DFT results

Li2H4O2BrI [Pmm2, No. 25], [001] axis strained uniaxially by +0.5% / DFT-r2SCAN / lowest optical phonon at the zone centre (negative if imaginary): 36.45 cm⁻¹ / mean electronic relative permittivity: 2.979 / long-wavelength refractive index (mean over directions): 1.726
SiBiSe3 [P-31m, No. 162], same cell size and shape as SiBiTe3 / LC-ωPBE / theoretical smallest direct gap: 5.388 eV
YZnNiGe2 [I-4m2, No. 119] / SevenNet-0 (machine-learned potential) / formation energy: -0.5 eV per atom
cubic Hf3N4 [I-43d], -3% uniaxial strain along [110] / LC-ωPBE / theoretical band gap: 6.7 eV [experiment: unstrained Hf3N4 (cubic (c-Hf3N4), I-43d): band gap 1.8 eV]
chalcopyrite zinc germanium diphosphide [I-42d, No. 122], biaxially strained by -1.5% in the (001) plane / DFT-HSE06 / theoretical smallest direct gap: 2.175 eV [experiment: unstrained ZnGeP2 (chalcopyrite, I-42d): smallest direct gap 2.37 eV (300 K, A transition, pseudodirect material)]
ZnBiO2I [I4mm, No. 107] / r2SCAN+D4 / static dielectric constant: 31
WVSi4 [P4/nmm, No. 129] / PET-OMat-S (machine-learned potential) (remark: without LO-TO splitting) / highest zone-center phonon frequency: 407 cm⁻¹
MgTi2B6 [P6/mmm, No. 191] / DFT-HSE06 (remark: without LO-TO splitting) / highest zone-center phonon frequency: 947 cm⁻¹
MgPbSSe [P-6m2, No. 187] / r2SCAN+rVV10 (remark: without LO-TO splitting) / highest zone-center phonon frequency: 354 cm⁻¹
Nb2V4N3 [C2] / DFT-PBEsol / density of states within about 0.4 eV of the Fermi level: 0.589 states/eV per atom / shear modulus (Hill average): 141.2 GPa / Young's modulus (Hill average): 362.2 GPa / highest zone-centre vibration of the computed cell: 718.5 cm⁻¹ / energy of mixing from Nb2N and V2N in the P-31m structure: 60.04 meV/atom / Poisson's ratio (Hill average): 0.283
PtAu2Zn3 [P4/mmm, No. 123] / DFT-r2SCAN (remark: without LO-TO splitting) / highest zone-center phonon frequency: 189 cm⁻¹
In2Al5As6Sb [R3m, No. 160] / evGW0@r2SCAN (remark: doubtful) / theoretical band gap: 0.7 eV
Hf3PtAl3Si2 [P-62m, No. 189] / MACE-MPA-0 (machine-learned potential) (remark: without LO-TO splitting) / highest zone-center phonon frequency: 354 cm⁻¹
PbB2S3F2 [P31m, No. 157] / optB86b-vdW / mean electron effective mass: 1.04 electron masses
MgTiRu2 [P4/mmm] / DFT-r2SCAN / resistivity at 300 K: 16 μΩ cm
Cu3AsS4 [P-43m, No. 215] / r2SCAN-L / volume: 18 Å³ per atom [experiment: Cu3AsS4 (Pmn21): volume 18.37 Å³/atom (diffraction)]
hcp Ir [P63/mmc] / DFT-HSE06 (remark: doubtful: it includes the strain energy of another functional's geometry) / energy relative to the fcc structure: 118.7 meV/atom
Sc3ZrN4 [Cmmm, No. 65] / AM05 / density of states within about 0.2 eV of the Fermi level: 0.149 states/eV per atom
rutile titanium(IV) oxide / CHGNet 0.3.0 (machine-learned potential) / lowest optical phonon at the zone centre (negative if imaginary): -110.4 cm⁻¹
GdSnN [P4/nmm, No. 129] / DFT-r2SCAN (remark: without LO-TO splitting) / highest zone-center phonon frequency: 525 cm⁻¹
MoPd4 [R-3m, No. 166], +1.5% biaxial (0001) strain at constant perpendicular cell length / DFT-r2SCAN (remark: without LO-TO splitting) / highest zone-center phonon frequency: 232 cm⁻¹
stannite Cu2HgGeTe4 / PET-OMAD-S (machine-learned potential) / volume: 28 Å³ per atom
V3NbN4 [Pmm2, No. 25] / DFT-PBEsol / volume: 9 Å³ per atom
NbCo2Cu [Fm-3m, No. 225], biaxially strained by -0.75% in the (001) plane / PET-OMAD-S (machine-learned potential) (remark: without LO-TO splitting) / highest zone-center phonon frequency: 241 cm⁻¹